Computed values

rhombohedral InGaO₃ (space group R32, no. 155), H at the O position (H(O)) (2-fold site), dopant: H, 4.17%
functional: r2SCAN+rVV10
computed largest energy gap near the Fermi level: 2.290 eV
computed energy gap between occupied and unoccupied states: 0.000 eV
measured: undoped InGaO3 (β-Ga2O3 type, C2/m): band gap = 3.3 eV (approximate)

GeSi7 (space group Pm), neutral Si vacancy (site 5 of 7), 32-atom cell
functional: PBEsol0
remark: doubtful
computed energy gap between occupied and unoccupied states: 0.000 eV
net μ_spin per cell: 0.248 Bohr magnetons
highest spin magnetic moment among all atomic sites: 0.014 Bohr magnetons

SnPtS4 (space group P2/m), sheet, 1 layer
functional: r2SCAN+rVV10
ionization energy: 6.39 eV

(101̄0) trigonal MnCoS₂ surface (space group P3̄m1, no. 164), film thickness 11.3 Å
functional: GGA-PBEsol
average distance from each atom to its closest neighbor: 2.239 Å
geometric slab thickness excluding atomic radii: 10.26 Å
minimum atomic pair distance r_min: 2.179 Å

BP (space group P63/mmc), sheet, 2 layers
functional: r2SCAN+rVV10
electron effective mass: 0.09 m0

(0001) trigonal MnFe₂ surface (space group P3̄m1, no. 164), film thickness 4.8 Å
functional: PET-OMat-S (machine-learned potential)
surface energy γ: 2.77 J m⁻²

PbSnS2 (space group Amm2), sheet, 5 layers
functional: rVV10
energy of cleavage: 0.66 J m⁻²

alpha-cristobalite silica (space group P4₃2₁2, no. 96)
functional: HSE06@PBE
computed smallest valence-to-conduction band gap at the same k-point: 7.569 eV
measured: SiO2 (P42/mnm): optical gap = 8.75 eV (single crystal, 290 K, optical absorption threshold)